Simulation summary

When Fr6H2BrCl3 (Cm) (-1.5% biaxial strain in the (100) plane) is calculated with HSE06, the volume is 43.1 Å³/atom. We ran rSCAN on Ta3Cr (P4/mmm) (remark: doubtful: a missing or small moment may come from starting with too little spin, or none) and found that its volume is 16.4 Å³/atom. We ran PET-MAD-S 1.6 (machine-learned potential) on K2CdSnBi2 (P3m1) and found that its volume is 40.3 Å³/atom. When ZnLiKS2 (I-4m2, tetragonal) is calculated with HSE06, the volume is 20.9 Å³/atom. When Cr2V (I4/mmm, tetragonal) is calculated with r2SCAN, the volume is 11.8 Å³/atom. When TaS2 (R-3m, rhombohedral) is calculated with optPBE-vdW, the volume is 20.6 Å³/atom. Experiment gives TaS2 (Fmm2) a volume of 35.06 Å³/atom (diffraction). When Al2CO (I-42d, tetragonal) (under uniaxial strain of +1% in the [100] direction) is calculated with r2SCAN, the volume is 11.2 Å³/atom. When In2ZnLaMg (I4mm, tetragonal) is calculated with vdW-DF3-opt1, the volume is 23.7 Å³/atom. When TiCaN2 (I-42d, tetragonal) is calculated with r2SCAN, the volume is 14.3 Å³/atom. As measured, TiCaN2 (Pmmn) has a volume of 13.41 Å³/atom (293 K, diffraction). When B4NPAs2 (P-4m2, tetragonal) is calculated with r2SCAN, the volume is 11.1 Å³/atom. We ran HSE06 on Mg2SiSe4 (Fd-3m) (at 1.5 GPa) and found that its volume is 21.6 Å³/atom. We ran PBEsol on Ga3Ba3Ge2SbO14 (P321, trigonal) and found that its volume is 14.5 Å³/atom.